D022 niobium trialuminide | PET-OMat-S (machine-learned potential) (remark: without LO-TO splitting) | highest phonon wavenumber at q = 0 (without LO–TO splitting): 350 cm^-1
Li2NbO6Ta in R-3, ordered R-3 structure with 0% unlike-atom pairs | DFT (PBE) | formation energy per atom: -2.64 eV per atom
Ag2Ga2ScTa in Pmc21 | MACE-MPA-0 (machine-learned potential) | formation energy per atom: -0.17 eV per atom
Sr2NI (strontium nitride iodide) in R-3m | PBE+D2 | calculated band-gap energy: 1.77 eV
MoReS4 in P-6m2 | rVV10 | DOS at EF: 0.897 states/eV per atom
In2O3 (diindium trioxide) in R3m | HSE06@PBE | calculated Eg (direct): 2.425 eV [observed: In2O3 (Ia-3): optical gap = 3.7 eV]
CSiO4 in F-43m | DFT (PBE) | lowest q = 0 optical phonon frequency ν_opt (minus sign if imaginary): -214.0 cm^-1 | orientationally averaged electronic relative permittivity εr,∞: 2.326 | zero-frequency electronic refractive index (directional average): 1.525 | extraordinary minus ordinary refractive index: 0.000
ordered Sn0.5Si0.5C in P-6m2, constrained to the GeSiC2 lattice | hybrid DFT (HSE06) | calculated Eg (direct): 1.864 eV
ordered Hf1.5Ti1.5N2 in R32, external pressure of 8 GPa | DFT (PBEsol) | volume: 11.9 Å³ per atom
BGaP2 in R3m, -1.6% (0001) biaxial strain | DFT (PBE) (remark: doubtful: the gap is so narrow that the bands may be inverted) | directional harmonic mean hole mass ⟨1/mh*⟩⁻¹: 0.269 m_e
HfPbS6Ti2 in P4/mmm | SevenNet-0 (machine-learned potential) (remark: doubtful: it relaxed to a cell whose proportions differ from the given one's by over 8%) | C44: 6.89 GPa | Poisson's ratio (Voigt–Reuss–Hill average): 0.406 | polycrystalline longitudinal elastic wave velocity vl: 4.271 km s⁻¹ | transverse elastic wave velocity in the polycrystal: 1.699 km s⁻¹ | Debye temperature from elastic constants: 211.6 K
Ge3N8Si2Sn in Pm, +1% (001) biaxial strain | DFT-LDA | lattice parameter a: 7.931 Å | b-axis lattice constant: 3.089 Å | length of lattice vector c: 7.995 Å | calculated density: 4.921 g/cm³ | mean nearest-neighbour (NN) spacing: 1.791 Å | shortest Si nearest-neighbour distance: 1.737 Å
InGaSe3 in P63/mmc | DFT (PBEsol) | formation energy per atom: -0.37 eV per atom
wurtzite InN in P63mc | DFT (PBE) (remark: doubtful) | C44: 45.64 GPa | Poisson's ratio (Voigt–Reuss–Hill average): 0.314 | empirical-model Hv: 7.793 GPa | polycrystalline longitudinal elastic wave velocity vl: 5.351 km s⁻¹ | transverse elastic wave velocity in the polycrystal: 2.784 km s⁻¹ | Debye temperature from elastic constants: 367.6 K [observed: Knoop hardness = 1140 kgf/mm², or 11.18 GPa (wurtzite), Debye temperature = 660 K (calorimetric, fit over narrow temperature range, heat capacity Debye fit); InN (P63mc): C44 = 55 GPa (film, grazing-incidence inelastic x-ray scattering)]
ordered HgS0.8Se0.2 in I-4m2 | DFT (PBEsol) (remark: doubtful) | modulus of rigidity (Hill average): 14.89 GPa | Young's modulus E in the Hill approximation: 41.15 GPa | C11: 85.01 GPa | C12: 37.37 GPa | C13: 52.67 GPa | C33: 68.19 GPa
AlLa3 in Pm-3m | DFT (PBEsol) | DOS within ~0.2 eV of EF: 1.361 states/eV per atom | mean carrier speed at the Fermi energy: 3.166 10⁵ m/s
Sm2Cr3Sn4 in Cmce | DFT (PBE) | lattice parameter a: 6.244 Å | b-axis lattice constant: 15.99 Å | length of lattice vector c: 8.197 Å
Nb3O8W in Cmmm | DFT (r2SCAN) | DOS within ~0.4 eV of EF: 0.423 states/eV per atom
BeHgZn2S4 in P3m1 | MACE-MPA-0 (machine-learned potential) | C44: 24.60 GPa | Poisson's ratio (Voigt–Reuss–Hill average): 0.317 | polycrystalline longitudinal elastic wave velocity vl: 4.695 km s⁻¹ | transverse elastic wave velocity in the polycrystal: 2.432 km s⁻¹ | Debye temperature from elastic constants: 297.4 K
Ba2LaNi3O7 in Pmmm | DFT (PBE) | calculated density: 6.506 g/cm³ | mean nearest-neighbour (NN) spacing: 2.117 Å | lattice parameter a: 3.881 Å | b-axis lattice constant: 3.915 Å | length of lattice vector c: 11.78 Å | first-shell ⟨d⟩ at the Ni site: 1.974 Å
ordered In0.75Ga0.25P in P-43m, -3% (001) biaxial strain | PBE+D3 | CBM effective mass: 0.08 m_e
antiperovskite BInSc3, external pressure of 6 GPa | LAK | volume: 19.8 Å³ per atom [observed: BInSc3 (Pm-3m) at ambient pressure: volume = 18.96 Å³/atom (diffraction)]
Hf2In2O7 in C2/m, external pressure of 6 GPa | DFT (PBEsol) | CBM effective mass: 0.19 m_e
Sr2MnO4 in I4/mmm, -1% uniaxial strain along [110] | DFT (PBEsol) | highest spin magnetic moment among all atomic sites: 2.519 Bohr magnetons | total energy per atom referenced to zero strain: 0.992 meV/atom | uniaxial normal stress (compression negative): -2.382 GPa [observed: unstrained Sr2MnO4 (K2NiF4 type, I4/mmm): ordered moment = 2.42 μB (for Mn, along c, neutron diffraction)]
wurtzite indium monophosphide in P63mc | DFT (PBEsol) | K0: 67 GPa [observed: InP (cubic, F-43m): bulk modulus = 71 GPa]
C2HfSi in P63mc | WC | CBM effective mass: 0.50 m_e
CrSiTe3 (chromium silicon tritelluride), 2D form, biaxial strain ε∥ = +1% | DFT (PBE) | highest spin magnetic moment among all atomic sites: 3.082 Bohr magnetons | total energy per atom referenced to zero strain: 1.804 meV/atom | mean in-plane stress (σxx + σyy)/2 (negative in compression): 0.727 N/m
PtAuNi2Si2 in P3m1 | DFT-LDA | DOS within ~0.2 eV of EF: 0.362 states/eV per atom
KNbO3 (potassium metaniobate) in Pm-3m, (001) in-plane biaxial strain of +2%, no out-of-plane cell relaxation | DFT (PBEsol) | total energy per atom referenced to zero strain: 13.91 meV/atom | average in-plane stress (tensile positive): 8.743 GPa
GaIn3SSe3, 2D form, biaxial strain ε∥ = -0.75% | hybrid DFT (HSE06) | calculated band-gap energy: 2.41 eV
CsO10Sr2V3 in P4/mmm | DFT (r2SCAN) | net magnetization: 0.00 μB/atom
Si2N2O in Cmc21, -1% uniaxial strain along [001] | PET-OMAD-S+D3(BJ) (machine-learned potential) | total energy per atom referenced to zero strain: 1.009 meV/atom | uniaxial normal stress (compression negative): -2.806 GPa